Computed values

- monoclinic Cu$_2$CdGeTeS$_3$ (Cm), N atom occupying a S lattice site, Wyckoff position 2a (0.88, 0, 0.73): HSE06 transition level ε(0/-) measured from the VBM 0.71 eV, transition level ε(0/-) measured down from the CBM 0.49 eV
- Al2CS (I-42d), S vacancy: HSE06 (remark: further charges may be stable) transition level ε(2+/+) measured from the VBM 1.40 eV, transition level ε(2+/+) measured down from the CBM 1.12 eV, transition level ε(+/0) measured from the VBM 1.58 eV, transition level ε(+/0) measured down from the CBM 0.94 eV
- monoclinic Ta$_3$VO$_8$ (20-1) (Cm), terminated by TaO over O: r2SCAN WF 4.01 eV
- trigonal BaZnMo$_2$O$_8$ (01-12) (P-3m1), terminated by 2 O over O: r2SCAN Δz of surface O (positive away from the slab center) -0.07 angstrom
- orthorhombic La$_2$SnO$_2$S$_3$ (010) (Pnma), terminated by half a layer of SnS over S, from the bulk band edges: r2SCAN ionization energy 5.95 eV
- Mn7Co (Im-3m), neutral Co vacancy, Co-rich: r2SCAN E$_{form}$ 1.38 eV
- eta-carbide-type Ti$_4$Ni$_2$O, dilute Al impurity: r2SCAN (remark: it replaces Ti; with a chemical potential of -0.5 eV for the replaced atom) ΔH$_{sol}$ (elemental solute reference) -0.91 eV
- Cd3ZnS4 (P-43m), (100) surface, ending in half a plane of Cd over 2 S, from the bulk band edges: HSE06 EA 3.79 eV
- Ra2B5O9I (Pnn2), O on I's site, site 2a at 0 0 0.64, in the growth that favours it most: r2SCAN with HSE06 band edges energy of defect formation with the Fermi level at the gap centre 0.75 eV
- cubic CdZn$_7$Se$_8$ (210) (F-43m), terminated by 2 Se (out of 3 Se) over 4 Zn, from the bulk band edges: HSE06 EA 4.59 eV
- monoclinic Sr$_2$ZnBiP (P2$_1$/m), C atom occupying a Bi lattice site, growth conditions giving the lowest defect formation energy: r2SCAN+rVV10 with HSE06 band edges charge-state +1 formation energy (E$_F$ at the VB maximum) 3.95 eV, charge-state 0 formation energy (E$_F$ at the VB maximum) 3.80 eV, charge-state -1 formation energy (E$_F$ at the VB maximum) 3.81 eV
- rhombohedral MgZr$_2$ (0001) (R-3m), terminated by Mg over Zr: r2SCAN WF 4.15 eV
- WSF4 (Pca21): r2SCAN+rVV10 V/N 17.2 Å^3/atom [measured: volume 18.40 Å³/atom (diffraction)]
- Ca3Ge2P4 (P21/c), O on P's site, site 4e at 0.0 0.56 0.75, in the growth that favours it most: r2SCAN with HSE06 band edges charge-state +1 formation energy (E$_F$ at the VB maximum) 1.05 eV, charge-state 0 formation energy (E$_F$ at the VB maximum) 2.28 eV, charge-state -1 formation energy (E$_F$ at the VB maximum) 2.69 eV
- beta-Ga$_2$O$_3$, Zn atom occupying a Ga lattice site adjacent to a Zn atom occupying a Ga lattice site: PBE0 (remark: the host may rearrange around Zn_Ga–Zn_Ga(+1)) transition level ε(+/0) measured from the VBM 1.38 eV
- NbFeSb (F-43m), Sb vacancy, in the growth that favours it most: r2SCAN with HSE06 band edges charge-state 0 formation energy (E$_F$ at the VB maximum) 5.62 eV, charge-state -1 formation energy (E$_F$ at the VB maximum) 6.32 eV, charge-state -2 formation energy (E$_F$ at the VB maximum) 7.14 eV, charge-state -3 formation energy (E$_F$ at the VB maximum) 8.06 eV
- monoclinic ZrO$_2$, Zr-site vacancy adjacent to a Ge atom occupying a Zr lattice site: PBE0 (remark: the host may rearrange around Ge_Zr–v_Zr(-2); Ge_Zr–v_Zr(-4) may not be converged) transition level ε(2-/4-) measured from the VBM 2.59 eV
- monoclinic YGaF$_6$ (C2/m): HSE06 calculated monolayer band gap 8.97 eV
- trigonal La$_2$Rh (P-3m1): r2SCAN+rVV10 shortest La–Rh distance 2.85 angstrom
- BaCoOS (Cmcm), neutral S vacancy, S-rich: r2SCAN ΔE$_f$ without atomic relaxation 4.30 eV, change in total magnetization 0.0 μB
- monoclinic CaFe$_2$Si$_4$O$_{12}$ (11-1) (C2), terminated by Ca$_{0.5}$O (out of CaO) over Si, from the bulk band edges: r2SCAN+U ionization energy 7.44 eV
- monoclinic Sr$_6$Zn$_2$N (010) (P2$_1$/c), terminated by Sr over Sr and Zn: r2SCAN WF 2.48 eV
- monoclinic K$_4$Na$_2$Si$_6$O$_{15}$ (C2/c), Mg atom occupying a Na lattice site: HSE06 (remark: further charges may be stable) transition level ε(+/0) measured from the VBM 5.78 eV, transition level ε(+/0) measured down from the CBM 0.21 eV
- orthorhombic Ba$_2$Y(CO$_3$)$_2$F$_3$ (Pbcn), S atom occupying a F lattice site, crystallographic site 8d, x/a = 0.09, y/b = 0.15, z/c = 0.58: r2SCAN with HSE06 band edges (remark: further charges may be stable) transition level ε(3+/+) measured from the VBM 0.96 eV, transition level ε(3+/+) measured down from the CBM 6.40 eV, transition level ε(+/0) measured from the VBM 2.42 eV, transition level ε(+/0) measured down from the CBM 4.95 eV, transition level ε(0/-) measured from the VBM 2.73 eV, transition level ε(0/-) measured down from the CBM 4.63 eV
- monoclinic BaW$_2$O$_6$ (11-1) (C2/m), terminated by 2 O over W: r2SCAN+U site-projected magnetic moment of the outermost W atoms 0.35 μB
- rhombohedral Ba$_7$Zr(BO$_3$)$_6$ (R-3), N atom occupying an O lattice site, on the 18f position with (x, y, z) = (0.04, 0.15, 0.38): r2SCAN with HSE06 band edges N$_{unpaired}$ (q = +1) 0.00, N$_{unpaired}$ (q = 0) 1, N$_{unpaired}$ (q = -1) 0.00
- β-Li3TaO4 (C2/c), Ta on Li's site, site 8f at 0.04 0.1 0.13: DD-RSH-CAM (remark: further charges may be stable) transition level ε(0/-) measured from the VBM 6.30 eV, transition level ε(0/-) measured down from the CBM 1.65 eV, transition level ε(-/3-) measured from the VBM 6.69 eV, transition level ε(-/3-) measured down from the CBM 1.26 eV, transition level ε(3-/4-) measured from the VBM 7.33 eV, transition level ε(3-/4-) measured down from the CBM 0.62 eV
- triclinic CaZrGeO$_5$ (P-1), hole self-trapping: r2SCAN self-trapping energy E$_{ST}$ 1.11 eV, E$_t$ − E$_v$ 2.61 eV, strain energy of the distorted lattice 1.50 eV, hopping barrier 0.56 eV
- tetragonal Ca$_2$Ge$_7$O$_{16}$ (P-4b2), O-site vacancy, most favourable growth environment for this defect, position 8i, (x, y, z) = (0.0, 0.38, 0.25): r2SCAN with HSE06 band edges (remark: further charges may be stable) energy of defect formation with the Fermi level at the gap centre 0.69 eV
- monoclinic HfZrO$_4$ (Pc), Sc atom occupying a Hf lattice site adjacent to a La atom occupying a Zr lattice site, ordered alloy: HSE06 pair binding energy for E$_F$ at midgap (positive if bound) -0.10 eV, pair binding energy for E$_F$ at the CBM (positive if bound) -0.10 eV, pair binding energy for neutral pair from neutral constituents (positive if bound) 1.00 eV
- tetragonal Ga$_2$TeSe$_2$ (I4$_1$md), F atom occupying a Te lattice site: r2SCAN+rVV10 with HSE06 band edges FWHM at 300 K of the luminescence from hole capture by a centre of charge -1 0.44 eV
- α-Al$_2$O$_3$ (R-3c), F atom occupying an O lattice site adjacent to a C atom occupying an Al lattice site: r2SCAN (remark: C_Al–F_O can rearrange into a lower defect) transition level ε(3+/2+) measured from the VBM -0.37 eV, transition level ε(2+/+) measured from the VBM 3.44 eV, transition level ε(+/0) measured from the VBM 3.97 eV